Computed values

trigonal Cd3In2Se6 (space group P3m1, trigonal)
functional: r²SCAN+rVV10
shear modulus: 12 GPa
Young's modulus: 34 GPa

CuAlSeS (space group I212121)
functional: r²SCAN+rVV10
energy of formation: -0.84 eV/atom

orthorhombic Sr2Ta2O7 (space group Cmcm, orthorhombic)
functional: DFT (r2SCAN)
volume: 14.0 Å³/atom
expt.: Sr2Ta2O7 (Cmc21): volume 13.84 Å³/atom (diffraction)

monoclinic Ba2Bi2O5 (space group P21/c, monoclinic)
functional: r²SCAN+rVV10
density: 7.77 g/cm³
energy above competing phases: -36 meV/atom
cohesive energy: 4.77 eV/atom